{"compound": "Ba2LaRuO6", "space_group": "R-3", "system": "-0.75% biaxial strain in the (0001) plane", "method": "SevenNet-0 (machine-learned potential)", "remark": "not the ground state; without LO-TO splitting", "highest zone-center phonon [cm-1]": 706}
{"compound": "SrCu2Ga3", "space_group": "P6/mmm", "method": "PET-OMat-S (machine-learned potential)", "remark": "without LO-TO splitting", "highest zone-center phonon [cm-1]": 216}
{"compound": "trigonal Al2 Cd2 S2 Se3", "space_group": "P-3m1", "method": "LDA", "remark": "without LO-TO splitting", "highest zone-center phonon [cm-1]": 558}
{"compound": "CO2-I", "system": "at 6 GPa", "measured": "CO2 (alpha-CO2 (cubic), Pa-3): highest zone-centre phonon = 2344 cm⁻¹ (film, 65 K, infrared transmission spectroscopy)", "method": "PET-OMAD-S+D3(BJ) (machine-learned potential)", "remark": "without LO-TO splitting", "highest zone-center phonon [cm-1]": 2400}
{"compound": "trigonal C1 Ge1 Si1", "space_group": "P3m1", "method": "r2SCAN", "remark": "without LO-TO splitting", "highest zone-center phonon [cm-1]": 743}
{"compound": "trigonal C2 Nb3 Si2 V1", "space_group": "P3m1", "method": "PBEsol", "remark": "without LO-TO splitting", "highest zone-center phonon [cm-1]": 641}
{"compound": "triclinic Al1 Ga1 In2 Se6", "space_group": "P1", "system": "at 4 GPa", "method": "PBEsol", "remark": "without LO-TO splitting", "highest zone-center phonon [cm-1]": 413}
{"compound": "monoclinic Cd2 O5 Zn3", "space_group": "Cm", "system": "-2.4% uniaxial strain along [100]", "method": "PET-MAD-S 1.6 (machine-learned potential)", "remark": "without LO-TO splitting", "highest zone-center phonon [cm-1]": 562}
{"compound": "TiNbGaAl", "space_group": "Pmmm", "system": "+2% biaxial strain in the (100) plane", "method": "r2SCAN", "remark": "without LO-TO splitting", "highest zone-center phonon [cm-1]": 326}
{"compound": "La3Ga2", "space_group": "I4/mmm", "system": "+3% biaxial strain in the (001) plane, other dimensions held", "method": "r2SCAN", "remark": "without LO-TO splitting", "highest zone-center phonon [cm-1]": 113}
{"compound": "tetragonal Ag1 Ti2", "space_group": "I4/mmm", "system": "-1% uniaxial strain along [100]", "method": "HSE06", "remark": "without LO-TO splitting", "highest zone-center phonon [cm-1]": 312}
{"compound": "triclinic Cd2 Hg4 S3 Se3", "space_group": "P1", "method": "Stillinger-Weber (force field)", "remark": "without LO-TO splitting", "highest zone-center phonon [cm-1]": 356}